Computed values

Ba2BiTaO6 (Pmm2) by rSCAN -> conduction-band effective mass 1.14 mₑ
oxygen (Cmme) by r2SCAN+D3(BJ)+SOC -> conduction-band effective mass 0.66 mₑ
thoreaulite (Ta2SnO6), at 20 gigapascals by r2SCAN meta-GGA (remark: doubtful) -> conduction-band effective mass 3.33 mₑ
Pb2HFBr2 (P-4m2) by DFT (PBEsol) (remark: doubtful: it relaxed to a cell whose proportions differ from the given one's by over 8%) -> conduction-band effective mass 0.33 mₑ
MgSnZn2O4 (Pmm2) by r2SCAN meta-GGA -> conduction-band effective mass 0.55 mₑ
wolframite indium niobate by MGGAC (remark: doubtful) -> conduction-band effective mass 1.22 mₑ
cesium hexafluoromanganate(IV) (P-3m1), under biaxial strain of -1% in the (0001) plane by DFT (PBEsol) (remark: doubtful) -> conduction-band effective mass 8.93 mₑ
Zn3SeTe2 (C222), -1.5% biaxial strain in the (001) plane by r2SCAN meta-GGA -> conduction-band effective mass 0.09 mₑ
SbNO (I212121), -4.5% [001] uniaxial strain by r2SCAN meta-GGA -> conduction-band effective mass 0.44 mₑ
cadmium silicon phosphide (I-42d), +1.5% biaxial (001) strain at constant perpendicular cell length by TASK -> conduction-band effective mass 0.36 mₑ
Ag6SbPS6 (R3) by PBEsol+D3(BJ) (remark: doubtful: the gap is so narrow that the bands may be inverted) -> conduction-band effective mass 0.49 mₑ
Ba2SrZr2HfO9 (P-3m1) by HSE06 hybrid DFT -> conduction-band effective mass 0.48 mₑ
zinc blende cadmium selenide (F-43m), +0.75% [111] uniaxial strain by DFT (PBEsol) -> conduction-band effective mass 0.05 mₑ; vs experiment: CdSe (F-43m): electron mass = 0.119 m_e (film, doped, 10.5 nm, 4.2 K, cyclotron resonance)
chalcopyrite copper aluminum ditelluride, uniaxial strain ∥ [001]: -2.25%, transverse dimensions constant by PBEsol+D3 -> conduction-band effective mass 0.11 mₑ
CuAu-ordered InGaP2 (P-4m2), -2.4% biaxial strain in the (001) plane by mBJ (remark: doubtful) -> conduction-band effective mass 0.25 mₑ; vs experiment: InGaP2 (alloy, F-43m): electron mass = 0.092 m_e (film, optically detected cyclotron resonance)
MgVO3 (Cmcm), -3% biaxial strain in the (010) plane by WC (remark: doubtful) -> conduction-band effective mass 2.41 mₑ
RbAlS2 (P42/m) by TASK -> conduction-band effective mass 0.51 mₑ
Mn4Si7 (P-4c2), +0.8% [001] uniaxial strain by TM (remark: doubtful: the cell isn't fully relaxed) -> conduction-band effective mass 1.91 mₑ
Sr10N4SeS3 (P1) by r2SCAN meta-GGA -> conduction-band effective mass 0.31 mₑ
AuCuBi2O2Se2 (P-4m2) by LAK -> conduction-band effective mass 0.21 mₑ
X2-Y2SiO5 (C2/c) by DFT (PBEsol) -> conduction-band effective mass 0.54 mₑ
LaSb2O4Cl (P4/mmm) by PBEsol+SOC -> conduction-band effective mass 0.27 mₑ
SbNSe (P21/c), under biaxial strain of +2% in the (001) plane by rev-vdW-DF2 -> conduction-band effective mass 0.66 mₑ
TiRuO3 (R3c) by EV93 -> conduction-band effective mass 1.53 mₑ
beta-lead(II) oxide, at 2 gigapascals by v2-sregTM -> conduction-band effective mass 0.29 mₑ
BTO (Amm2), +3% [010]/[100] shear strain by HSE06 hybrid DFT -> conduction-band effective mass 0.80 mₑ; vs experiment: unstrained BaTiO3 (P4mm): electron mass = 6.5 m_e
NaCdI3 (R-3), under biaxial strain of -2% in the (0001) plane by r2SCAN meta-GGA -> conduction-band effective mass 0.32 mₑ
1T-hafnium diselenide (P-3m1), uniaxial strain ∥ [0001]: +3%, transverse dimensions constant by rev-vdW-DF2 -> conduction-band effective mass 0.42 mₑ
CS14 (R-3m) by DFT-LDA -> conduction-band effective mass 0.68 mₑ
Cu3Bi3Te5Se (Cm) by HSE06 hybrid DFT -> conduction-band effective mass 0.11 mₑ
C12H12N2S2 (P-1) by rVV10 (remark: doubtful) -> conduction-band effective mass 2.00 mₑ
CsIBr (C2/m), C2/m ordering, 100% unlike pairs by DFT-LDA -> conduction-band effective mass 3.85 mₑ